Calculated properties

When a sheet of Zr2SSe2Te is calculated with PBEsol, the computed band gap is 0.0 eV.

We ran GW (G₀W₀@PBE) on NaLiNb₂O₆ (space group #146) and found that its computed band gap is 4.6 eV.

We ran HSE03 on the (110) surface of NbAs (space group I41md) (4.9 Å film) and found that its computed band gap is 0.0 eV. When bulk NbAs (I41md) is measured, the band gap is 0 eV (metallic, no gap).

We ran PBE on Ga₅AlSbP₅ (space group #8) and found that its computed band gap is 0.3 eV.